{"formula": "C14H8Cu2N14", "sg": "P21/c", "xc": "r²SCAN+rVV10", "cell volume per atom [Å³ per atom]": 12}
{"formula": "Fe-Ni-Pt compound FeNi6Pt2", "sg": "#12", "xc": "r2SCAN", "cell volume per atom [Å³ per atom]": 12}
{"formula": "Hf-Zr-Au compound HfZr2Au", "sg": "#123", "xc": "r2SCAN", "cell volume per atom [Å³ per atom]": 21}
{"formula": "C5H6ClN3O", "sg": "#14", "xc": "r²SCAN+rVV10", "cell volume per atom [Å³ per atom]": 10, "expt.": "volume = 10.41 Å³/atom (100 K, diffraction)"}
{"formula": "Cu2HfSeS2", "sg": "C2/m", "xc": "r2SCAN", "cell volume per atom [Å³ per atom]": 20}
{"formula": "Ba-Rh-Ag-Au compound Ba8RhAg2Au", "sg": "#10", "xc": "r2SCAN", "cell volume per atom [Å³ per atom]": 48}
{"formula": "Sc4C2P", "sg": "#63", "xc": "r2SCAN", "cell volume per atom [Å³ per atom]": 16}
{"formula": "Nb-V-Mn compound NbVMn2", "sg": "#51", "xc": "r2SCAN", "cell volume per atom [Å³ per atom]": 14}
{"formula": "sodium thallium indium iodide NaTl3In4I8", "sg": "#166", "xc": "r²SCAN+rVV10", "cell volume per atom [Å³ per atom]": 40}
{"formula": "Gd-Ni-Sn compound Gd6Ni2Sn", "sg": "#71", "xc": "r2SCAN", "cell volume per atom [Å³ per atom]": 26}
{"formula": "Y-Pd-Sn compound YPd4Sn6", "sg": "#121", "xc": "r2SCAN", "cell volume per atom [Å³ per atom]": 23}
{"formula": "Sr2Pt2Zn15", "sg": "R-3m", "xc": "r2SCAN", "cell volume per atom [Å³ per atom]": 16}
{"formula": "Hf-Co-Al compound HfCo3Al2", "sg": "#123", "xc": "r2SCAN", "cell volume per atom [Å³ per atom]": 13}
{"formula": "C12H10BrNO", "sg": "#2", "xc": "r²SCAN+rVV10", "cell volume per atom [Å³ per atom]": 10}
{"formula": "Mn-Co-Pt compound Mn2CoPt8", "sg": "#12", "xc": "r2SCAN", "cell volume per atom [Å³ per atom]": 15}
{"formula": "La2IrSi3", "sg": "P6/mmm", "xc": "r2SCAN", "cell volume per atom [Å³ per atom]": 22}